Computed values

MgZrIrTl in F-43m, at the lattice parameters of MgZrIrAl
functional: DFT (r2SCAN)
average nearest-neighbor distance: 2.780 Å
⟨d_NN⟩ (Tl site, 8-fold coordination): 2.780 Å

face-centered cubic Pt, +3% [111] uniaxial strain
functional: DFT (PBEsol)
electronic DOS in a window of about ±0.2 eV centered on the Fermi energy: 1.751 states/eV per atom
average electron speed at the Fermi level: 4.315 10⁵ m/s
Drude plasma energy ħω_p averaged over directions: 8.887 eV
ω_p (basal plane): 9.165 eV
c-axis Drude plasma frequency: 8.303 eV
product of resistivity and electron mean free path, averaged over directions: 3.571 10⁻¹⁶ Ω m²
observed: unstrained Pt (Fm-3m): plasma energy = 5.1 eV, plasma energy = 6.6 eV (300 K, infrared Drude fit), plasma energy = 5.15 eV (Drude fit by eye to infrared optical constants)

CdZn7Se2Te6 in Pmm2, +1.6% (010) biaxial strain, out-of-plane dimension fixed
functional: GLLB-SC
calculated electronic band gap: 1.44 eV

In5Sb3Se3 in Pmm2
functional: LAK
remark: doubtful: it includes the strain energy of another functional's geometry
ΔH_f: -0.46 eV/atom

AuBiOTe in Cmme, at 1.5 GPa
functional: PBEsol+D3(BJ)
electronic DOS in a window of about ±0.2 eV centered on the Fermi energy: 0.025 states/eV per atom

ZrAuZn4 in P6/mmm, (11-20) biaxial strain, ε = +0.8%
functional: hybrid DFT (HSE06)
volume: 16.5 Å³ per atom

KBrCl2 in R-3m, strained +1.5% in shear between [1-100] and [0001]
functional: hybrid DFT (HSE06)
calculated direct band gap: 4.004 eV
strain-induced change in total energy: 0.014 meV atom⁻¹
shear stress: 0.008 GPa

Pd2GeO6 in C2/m
functional: rVV10
bulk modulus K: 79 GPa

KTlSe3 in Cmc21
functional: DFT (PBEsol)
Hill-averaged shear modulus G_H: 9.71 GPa
modulus of elasticity (Hill average): 25.57 GPa
Poisson's ratio from the Hill-averaged bulk and shear moduli: 0.317
aggregate compressional wave velocity V_P: 2.527 km/s
transverse acoustic velocity v_T in polycrystalline form: 1.309 km/s
Debye temperature (elastic): 143.4 K

FrFeF6 in R-3m
functional: DFT (r2SCAN)
remark: without LO-TO splitting
top zone-centre optical mode: 681 cm⁻¹

CoPO4 in C2/m
functional: PET-OMAD-S+D3(BJ) (machine-learned potential)
highest Γ-point phonon frequency of the simulation cell: 790.3 cm⁻¹

Zn2Ga2S5 in P-3m1
functional: HSE06+D3
volume: 19.4 Å³ per atom

TiIrRhIn in I-4m2, +1% (001) biaxial strain, out-of-plane dimension fixed
functional: DFT (r2SCAN)
average nearest-neighbor distance: 2.758 Å
minimum first-shell coordination distance d_min of Ti: 2.758 Å
longest Ti bond length in the first coordination shell: 3.014 Å

chalcostibite CuSbS2
functional: DFT (r2SCAN)
longest Cu bond length in the first coordination shell: 2.307 Å

Cu6Te3Se in R3
functional: MACE-MPA-0 (machine-learned potential)
volume: 19.7 Å³ per atom

PtTeSe in Pmn21
functional: MACE-MPA-0 (machine-learned potential)
volume: 23.8 Å³ per atom